{"formula": "ordered Fr2PdSb0.75As0.25", "sg": "Imm2, #44", "xc": "DFT-PBEsol", "calculated band-gap energy [eV]": 0.00}
{"formula": "normal spinel magnesium aluminum oxide", "case": "copper incorporated on the magnesium sublattice, on 1 of 8 sublattice sites", "xc": "DFT-r2SCAN", "remark": "doubtful: the run may have ended in a false, metastable or unconverged electronic or spin state", "substitution energy E_sub [eV]": 5.47}
{"formula": "Sc4AsP2S", "sg": "Cmmm", "xc": "DFT-r2SCAN", "a-axis length [Å]": 7.540, "b-axis length [Å]": 10.65, "unit-cell parameter c [Å]": 3.771, "density [g cm⁻³]": 3.824, "mean distance to the closest neighbouring atom [Å]": 2.662, "avg. distance from As to its 6 NNs [Å]": 2.669}
{"formula": "Ti2C (dititanium carbide)", "sg": "I4_1/amd, #141", "case": "copper incorporated on the titanium sublattice, on 1 of 16 sublattice sites", "xc": "optB88-vdW", "remark": "doubtful: it includes the strain energy of another functional's geometry", "substitution energy E_sub [eV]": 2.71}
{"formula": "ordered BiSbAs0.5P1.5", "sg": "Cm, #8", "xc": "DFT-r2SCAN", "mixing enthalpy with respect to Pm BiSbAs2 and Pm BiSbP2 [meV per atom]": -0.205}
{"formula": "AuAg5Te8", "sg": "I-4, #82", "xc": "HISS+SOC", "remark": "doubtful", "calculated electronic gap between occupied and empty levels [eV]": 0.142}
{"formula": "K3LaF6(010)", "sg": "C2/m, #12", "case": "6.7 Å thick", "xc": "DFT-HSE06", "calculated minimum direct band gap [eV]": 7.176}
{"formula": "B2 rhodium aluminide", "case": "cobalt incorporated on the rhodium sublattice, on 1 of 16 sublattice sites", "xc": "DFT-r2SCAN", "substitution energy E_sub [eV]": 1.42}
{"formula": "Nb2B3(001)", "sg": "Cmcm, #63", "case": "4.7 Å thick", "xc": "r²SCAN+SOC", "remark": "doubtful: it includes the strain energy of another functional's geometry", "surface energy [J/m2]": 3.23}
{"formula": "cubic potassium fluorogermanate", "xc": "GAM", "calculated minimum direct band gap [eV]": 6.413}
{"formula": "ordered MoS1.5Te0.5", "sg": "C2/m, #12", "case": "free-standing 2D crystal, 2-layer", "xc": "r²SCAN+D3(BJ)", "E_vac − E_VBM [eV]": 6.05}
{"formula": "IrAl3", "sg": "P6_3/mmc, #194", "case": "tantalum incorporated on the iridium sublattice, 12.5% Ta substitution", "xc": "DFT-PBEsol", "density of electronic states g(E) within roughly 0.4 eV on either side of the Fermi level [states/eV per atom]": 0.218}
{"formula": "ilmenite zinc tin trioxide", "case": "hafnium incorporated on the zinc sublattice, on 1 of 8 sublattice sites", "xc": "DD-RSH-CAM", "calculated largest gap near E_F [eV]": 2.700, "calculated electronic gap between occupied and empty levels [eV]": 2.496, "expt.": "undoped ZnSnO3 (R-3): band gap 3.7 eV (powder, optical absorption)"}
{"formula": "Ga2TeSe", "sg": "P63mc", "case": "Sb substituting for Te, under +0.8% of biaxial strain in the (0001) plane, 1 in 8", "xc": "r²SCAN+rVV10", "calculated largest gap near E_F [eV]": 0.501, "calculated electronic gap between occupied and empty levels [eV]": 0.000, "expt.": "GaTe0.5Se0.5 (alloy, monoclinic, C2/m): band gap 1.8 eV (nanostructure, photoluminescence)"}
{"formula": "WTiMo2S8", "sg": "Imm2", "case": "neutral Ti-on-Mo antisite, 24-atom cell", "xc": "r²SCAN+D3(BJ)", "average displacement of first-nearest-neighbor atoms away from the defect site [Å]": -0.004, "largest host-atom relaxation distance [Å]": 0.016}
{"formula": "Fe", "sg": "Fm-3m", "xc": "EAM (force field)", "volume per atom [Å3/atom]": 12.2, "expt.": "Fe (Im-3m): volume 11.77 Å³/atom (300 K, diffraction)"}
{"formula": "FeCo4Ge", "case": "thin (100)-oriented layer, about 15 Å thick, orientation given in the ordered crystal's axes, with platinum in place of the outermost cobalt", "xc": "SOGGA", "total magnetic moment per atom [Bohr magnetons per atom]": 1.10}
{"formula": "Ni3InN", "sg": "Pm-3m, #221", "case": "phosphorus incorporated on the nitrogen sublattice, 14.3% P substitution", "xc": "DFT-r2SCAN", "a-axis length [Å]": 3.883, "average distance from the dopant site to its 6 nearest neighbors [Å]": 2.153, "relative change in volume per atom [%]": 3.563}
{"formula": "Y2NiAs2", "sg": "P63/mmc", "xc": "PET-OMat-S (machine-learned potential)", "lowest zone-center optical phonon frequency (negative if imaginary) [cm^-1]": 64.01}
{"formula": "BaCo2N2", "sg": "I4/mcm, #140", "xc": "DFT-PBEsol", "volume per atom [Å3/atom]": 16.0}
{"formula": "Mn2Co4AlGe", "sg": "R-3m, #166", "case": "molybdenum incorporated on the manganese sublattice, on 1 of 8 sublattice sites", "xc": "DFT-r2SCAN", "substitution energy E_sub [eV]": 0.39}
{"formula": "CaOCl", "sg": "C2/m", "case": "sheet, 1 layer", "xc": "r²SCAN+D3(BJ)-ATM", "directionally averaged hole effective mass (harmonic mean) [m_0]": 1.741}
{"formula": "NiPS(110)", "sg": "Pca2_1, #29", "case": "7.7 Å thick", "xc": "r²SCAN+rVV10", "surface energy [J/m2]": 1.12}
{"formula": "Mg3Y3Pt2Al(10-10)", "sg": "P-62m, #189", "case": "19.3 Å thick", "xc": "DFT-r2SCAN", "surface energy [J/m2]": 1.25}
{"formula": "AgCu3In(001)", "sg": "P-1, #2", "case": "18.2 Å thick", "xc": "DFT (LDA)", "workfunction [eV]": 4.59}
{"formula": "TaVGe", "sg": "Pnma, #62", "case": "zirconium incorporated on the vanadium sublattice, 12.5% Zr substitution", "xc": "DFT-PBEsol", "density of electronic states g(E) within roughly 0.4 eV on either side of the Fermi level [states/eV per atom]": 0.452}
{"formula": "Ga8N7P", "sg": "Cm", "case": "neutral N vacancy (site 3 of 5), 32-atom cell, from the pure elements", "xc": "MACE-MPA-0 (machine-learned potential)", "energy of formation [eV]": 2.93}
{"formula": "TlGaO2", "sg": "Ima2, #46", "case": "neutral gallium self-interstitial, 32 atoms per supercell", "xc": "DFT-r2SCAN", "calculated largest gap near E_F [eV]": 0.959, "calculated electronic gap between occupied and empty levels [eV]": 0.000}
{"formula": "CaAuGa", "sg": "C2/m, #12", "xc": "DFT-PBEsol", "remark": "without LO-TO splitting", "highest optical phonon frequency at Γ [cm^-1]": 210}
{"formula": "PdPtSb2", "sg": "P-3m1, #164", "xc": "DFT-PBEsol", "volume per atom [Å3/atom]": 20.4}
{"formula": "RbBeCl3(010)", "sg": "Cmc2_1, #36", "case": "6.9 Å thick", "xc": "WC", "remark": "doubtful: it includes the strain energy of another functional's geometry", "surface energy [J/m2]": 0.09}
{"formula": "LaNi2BiSb(100)", "sg": "P4/nmm, #129", "case": "4.5 Å thick", "xc": "DFT-PBEsol", "density of electronic states g(E) within roughly 0.2 eV on either side of the Fermi level [states/eV per atom]": 0.653}